With BEEF-vdW, we obtain for GdNi in No. 63 a lattice parameter a of 3.790 Å, a unit-cell parameter b of 10.486 Å and a c-axis lattice parameter of 4.261 Å. When GdNi (Cmcm) is measured, a = 3.778, b = 10.365, c = 4.221 Å (diffraction, on the paper's own axes).
With vdW-DF3-opt2, we obtain for Tl₂SnS₃ in No. 12 a lattice parameter a of 22.928 Å, a unit-cell parameter b of 3.876 Å, a c-axis lattice parameter of 7.373 Å and a β angle of 94.12 deg.
Calculations on TmAu₂ in No. 139 with PBE+D3 yield a lattice parameter a of 3.645 Å and a c-axis lattice parameter of 8.905 Å. When it is measured, a = 3.648, c = 8.9 Å (MoSi2 type).
With optB88-vdW, we obtain for CsCl-type CsBr in Pm-3m a lattice parameter a of 4.279 Å. When it is measured, a = 4.296 Å (CsCl type).